Benchmark for La2Ni5B4 (C2/m)

### Volume
| source | value | notes |
|---|---|---|
| r²SCAN | 12.63 Å³/atom | calculated |
| PBE | 12.84 Å³/atom | calculated |
| r2SCAN+rVV10 | 12.51 Å³/atom | calculated |
| measured | 13.41 Å³/atom | diffraction |
| measured | 12.73 Å³/atom | diffraction |